{"compound": "NaSbBr2F2", "space_group": "P-1", "system": "gap: HSE06, wavelength: 589, thickness: 500", "method": "r2SCAN with independent particles and HSE06's gap, where absorption reaches 1 per μm", "remark": "by direct transitions alone, 0.12 eV above the indirect gap", "photon energy at α = 1 × 10⁴ cm⁻¹ [eV]": 4.19}
{"compound": "NaVO2 (sodium vanadium oxide)", "space_group": "R-3m", "method": "r2SCAN+U", "formation energy per atom [eV atom⁻¹]": -2.35}
{"compound": "Be3PdS4 (beryllium palladium sulfide)", "space_group": "P4_2/mmc", "method": "HSE06", "net spin moment [μB per atom]": 0.00}
{"compound": "Tl2ZnGeTe4", "space_group": "I-42m", "method": "r2SCAN, of the electrons alone, at long wavelengths", "linear birefringence": 0.149, "n": 3.551}
{"compound": "Ba2(OH)3I", "space_group": "P-62m", "method": "r2SCAN+rVV10", "maximum electromechanical coupling coefficient k_t² [%]": 0.5, "e33,max [C m⁻²]": 0.15, "maximum e31,f [C m⁻²]": 0.27, "highest thin-film figure of merit for energy harvesting (e31,f²/ε) [GPa]": 0.8, "hydrostatic charge constant (dh) [pC/N]": 0.0}
{"compound": "BaSr2SiO5", "space_group": "I4/mcm", "method": "HSE06", "calculated VBM–CBM gap [eV]": 5.43}
{"compound": "(HF)2(CO2)", "space_group": "Cm", "method": "r2SCAN+rVV10", "ρ_calc [g/cm³]": 1.59, "E_hull (compound itself excluded from the hull) [meV/atom]": 40, "cohesive energy per atom [eV atom⁻¹]": 4.35}
{"compound": "LiHfSiAs", "space_group": "P4/nmm", "method": "r2SCAN", "calculated VBM–CBM gap [eV]": 0.00}
{"compound": "ReB2-type OsB2", "method": "r2SCAN", "volume [Å^3/atom]": 9.0, "lab value": "OsB2 (Pmmn): volume = 9.14 Å³/atom (diffraction)"}
{"compound": "Rb2Pd(CN)4", "space_group": "P-1", "method": "HSE06", "formation energy per atom [eV atom⁻¹]": -0.15}
{"compound": "Ba6AlSi5 (barium aluminum silicide)", "space_group": "Amm2", "method": "r2SCAN", "ρ_calc [g/cm³]": 4.19, "E_hull (compound itself excluded from the hull) [meV/atom]": 14, "cohesive energy per atom [eV atom⁻¹]": 3.75, "N(EF) [per eV per atom]": 0.39}
{"compound": "Bi2Ga3Te6 (bismuth gallium telluride)", "space_group": "P-3m1", "system": "temperature: 300", "method": "Boltzmann equation in r2SCAN+rVV10", "orientation-averaged phonon thermal conductivity at room temperature from r²SCAN Boltzmann transport calculations [W m-1 K-1]": 3.39, "mode-averaged phonon linewidth normalized by frequency at room temperature in r2SCAN with van der Waals corrections [%]": 1.6, "coherence fraction κC/(κP + κC) at room temperature from r2SCAN BTE calculations [%]": 3}
{"compound": "BeAl3", "space_group": "Pm-3m", "method": "r2SCAN", "volume [Å^3/atom]": 14.2}
{"compound": "Ba3Sn4F2", "space_group": "I4/mmm", "method": "r2SCAN+rVV10", "ρ_calc [g/cm³]": 5.40, "E_hull (compound itself excluded from the hull) [meV/atom]": 239, "cohesive energy per atom [eV atom⁻¹]": 4.13, "N(EF) [per eV per atom]": 0.49}
{"compound": "RbW4S8 (rubidium tungsten sulfide)", "space_group": "P-1", "method": "r2SCAN+rVV10", "formation energy per atom [eV atom⁻¹]": -0.90}
{"compound": "RuPtSb4 (ruthenium platinum antimonide)", "space_group": "Pc", "system": "NM calculation", "method": "r2SCAN", "formation energy per atom [eV atom⁻¹]": -0.39}